First-principles data

At the r²SCAN+U level, K2Mo4O11 (potassium molybdenum oxide) (space group Cc) shows a mean atomic volume of 12 Å3/atom.
According to HSE, NaMgP (sodium magnesium phosphide) (space group P6_3/mmc) has a magnetic moment per atom of 0.0 μB per atom.
According to HSE, Li2Ba2WO6 (lithium barium tungsten oxide) (space group R-3m) has a calculated electronic band gap of 4.5 eV.
According to HSEsol, Rb2AgIBr2 (space group Pnma) has a ΔH_f of -1.4 eV atom⁻¹.
At the r²SCAN level, SiBN2H (space group P2_1) shows a theoretical density of 1.86 g/cm3, an energy relative to competing phases of 66 meV per atom and a cohesive energy (E_coh) of 5.49 eV atom⁻¹.
According to GGA-PBEsol, CuV4S8 (copper vanadium sulfide) (space group F-43m) has a magnetic moment per atom of 0.0 μB per atom.
According to r²SCAN, Mn3Ge2Te6 (space group P-31c) has a theoretical density of 5.64 g/cm3 and a cohesive energy (E_coh) of 3.16 eV atom⁻¹.
According to r²SCAN+U, BaCrSi2O6 (space group P4/mmm) has a mean atomic volume of 15 Å3/atom.
At the r²SCAN level, CeNCl (space group P4/nmm) shows a theoretical density of 5.78 g/cm3 and a cohesive energy (E_coh) of 5.51 eV atom⁻¹.
At the r²SCAN level, RhIrTe4 (rhodium iridium telluride) (space group P-3m1) shows a theoretical density of 9.00 g/cm3, an energy relative to competing phases of 37 meV per atom, a cohesive energy (E_coh) of 3.97 eV atom⁻¹ and a DOS at E_F of 0.55 per eV per atom.
According to r²SCAN+D4, Se2IBr2Cl (space group R3) has a magnetic moment per atom of 0.0 μB per atom.
At the GGA-PBE level, LaCuO (lanthanum copper oxide) (space group I4/mmm) shows a highest magnetic moment on any atom of 0.04 μB, a saturation magnetic polarisation J_s of 0.04 T and an absolute value of the spin polarization at E_F of 7 %.
At the GGA-PBE level, Mn3Fe3Si2 (space group I213) shows a magnetic moment per atom of 1.5 μB per atom.
At the r²SCAN0 level, matlockite-type BaClF (space group P4/nmm) shows a calculated minimum direct band gap of 7.88 eV, a theoretical density of 4.57 g/cm3 and an energy relative to competing phases of -54 meV per atom. Experimentally, it has a density of 4.51 g/cm³ (tetragonal, 291 K).
At the G₀W₀@r²SCAN level, rubidium hexafluorophosphate (RbPF6) (space group R-3) (start: r²SCAN) shows a min. E_g^dir (G0W0, r2SCAN start) of 13.41 eV and an offset of the smallest direct gap above the band gap in G0W0 starting from r2SCAN of 0.00 eV.
At the r²SCAN+rVV10 level, CaAuBi (space group F-43m) shows a mean atomic volume of 27 Å3/atom. In the lab, CaAuBi (F-43m) shows a volume of 26.80 Å³/atom (diffraction).
At the r²SCAN+rVV10 level, EuBiO4 (space group Fddd) shows a ΔH_f of -1.9 eV atom⁻¹.
According to HSE, Sr5As3H (space group P63/mcm) has a calculated electronic band gap of 1.2 eV.
At the HSE level, hexagonal Ge2Sb2Te5 (space group P-3m1) shows a calculated minimum direct band gap of 0.56 eV. Experimentally, Ge2Sb2Te5 (P-3m1) has an optical gap of 0.5 eV (hexagonal).
At the r²SCANh level, Y3CuGeS7 (space group P63) shows a ΔH_f of -1.7 eV atom⁻¹.
According to r²SCAN+rVV10, Rb2AuP (rubidium gold phosphide) (space group Cmcm) has a calculated electronic band gap of 1.1 eV.
At the r²SCAN level, intermetallic LaCo4Ni (space group P-6m2) shows a calculated electronic band gap of 0.0 eV.
According to r²SCAN, intermetallic Lu2Mg3Sn3 (space group P4/mmm) has a ΔH_f of -0.3 eV atom⁻¹.
According to r²SCAN, LuCuBeP2 (lutetium copper beryllium phosphide) (space group P-3m1) (treated as non-magnetic) has a mean atomic volume of 16 Å3/atom.
At the r²SCAN level, lithium cuprate (Li2CuO2) (space group C2/c) shows a calculated electronic band gap of 1.2 eV.
At the r²SCAN level, Yb2CH2 (space group P-3m1) shows a theoretical density of 9.09 g/cm3, an energy relative to competing phases of 157 meV per atom, a cohesive energy (E_coh) of 3.64 eV atom⁻¹ and a DOS at E_F of 1.69 per eV per atom.
At the r²SCAN+rVV10 level, Cs3Li2Au3S4 (cesium lithium gold sulfide) (space group P2/m) shows a magnetic moment per atom of 0.0 μB per atom.
At the HSE level, Li2SiN2 (space group P2_12_12_1) shows a calculated electronic band gap of 4.9 eV.
At the HSE level, K2AgCuF6 (potassium silver copper fluoride) (space group R3) shows a calculated minimum direct band gap of 2.72 eV.
According to r²SCAN+rVV10, BaAu2Se2 (barium gold selenide) (space group C2) has a calculated minimum direct band gap of 1.56 eV.
At the r²SCAN+rVV10 level, Sr3Pb4Te7 (strontium lead telluride) (space group R3) shows a magnetic moment per atom of 0.0 μB per atom.
According to r²SCAN+rVV10, TlCu2NbS4 (thallium copper niobium sulfide) (space group P2) has a ΔH_f of -0.7 eV atom⁻¹.